Computed values

HSE gives Cu3In2 (P-3m1, trigonal) a calculated bandgap of 0.0 eV.
r²SCAN gives Ba3O7Ti2 (Fmm2, orthorhombic) a calculated bandgap of 2.8 eV.
HSE predicts that IrPtZnZr (I-4m2, tetragonal) has a calculated bandgap of 0.0 eV.
OFR2 gives MgNbNi2 (P4/mmm, tetragonal) a calculated bandgap of 0.0 eV.
rSCAN gives AlGaInN3 (P3m1, trigonal) (at 5 GPa) a calculated bandgap of 1.3 eV.
AM05 predicts that Ca3Ga2O6 (I4/mmm) (at 9 GPa) has a calculated bandgap of 2.0 eV.
HSE predicts that cubic BaF2 (+1.6% biaxial strain in the (110) plane, other dimensions held) has a calculated bandgap of 8.6 eV. When unstrained BaF2 (Fm-3m) is measured, the band gap is 10.6 eV.
MS-PBEl predicts that InSeY2 (R-3m, rhombohedral) has a calculated bandgap of 0.0 eV.
rMS-RPBEl gives MgSc4Zr (P4/mmm, tetragonal) a calculated bandgap of 0.0 eV.
r²SCAN predicts that Bi3GaP4 (Pm, monoclinic) has a calculated bandgap of 0.0 eV.
HSE predicts that BBaFO3Zn (P-6, hexagonal) (+2% biaxial strain in the (11-20) plane) has a calculated bandgap of 5.3 eV. Experiment gives unstrained BBaFO3Zn (P-6) an optical gap of 5.56 eV (UV cut-off).
HSE predicts that HRbS (Cmcm, orthorhombic) (at 3 GPa, started as Cmcm) has a calculated bandgap of 4.5 eV.
PBEsol+DMFT gives Hf5S6Ti (P-62m, hexagonal) (+1% biaxial strain in the (0001) plane) a calculated bandgap of 0.0 eV.
HSE12s predicts that TaMo5 (P2/m) has a calculated bandgap of 0.0 eV.
r²SCAN predicts that PbSeSnTe (Amm2, orthorhombic) (+2% biaxial strain in the (010) plane, other dimensions held) has a calculated bandgap of 0.2 eV.
HSE predicts that AlBa2NbO6 (Fm-3m, cubic) (on the lattice of Ba2AlBiO6) has a calculated bandgap of 4.5 eV.